{"formula": "CdCl₂", "case": "2D sheet", "xc": "DFT (r2SCAN)", "ionization energy [eV]": 8.36}
{"formula": "MnFePdNi₅", "sg": "P4/mmm, #123", "xc": "DFT-PBEsol", "remark": "doubtful", "net moment [μB/atom]": 0.59}
{"formula": "columbite TiO₂", "xc": "DFT-PBE", "lattice constant a [Å]": 4.583, "lattice constant b [Å]": 5.575, "lattice constant c [Å]": 4.931, "density [g/cm³]": 4.211, "mean distance to the nearest neighbour [Å]": 1.880, "shortest distance from Ti to its first shell of neighbours [Å]": 1.880, "lab value": "a = 4.531, b = 5.501, c = 4.906 Å (powder, on the paper's own axes), density = 4.37 g/cm³ (srilankite)"}
{"formula": "TiTa₅Al₂C₄", "sg": "P3m1, #156", "case": "[112̄0] axis strained uniaxially by -0.8%", "xc": "DFT (LDA)", "mean transverse strain [%]": 0.188}
{"formula": "ordered Sc₀.₅Ga₀.₅N", "sg": "Pna2₁, #33", "xc": "DFT-PBE", "mean electron mass [m_e]": 0.60}
{"formula": "Zr₃GeO₈", "sg": "Immm, #71", "case": "[010] axis strained uniaxially by +1%", "xc": "PBE0@PBE", "calculated smallest direct gap [eV]": 4.595}
{"formula": "GeSi₂O₆", "sg": "C2, #5", "xc": "MACE-MPA-0 (machine-learned potential)", "energy of formation [eV/atom]": -2.57}
{"formula": "Mn4O3F9", "sg": "C2", "xc": "DFT (r2SCAN)", "largest spin moment on one atom [μB]": 3.560}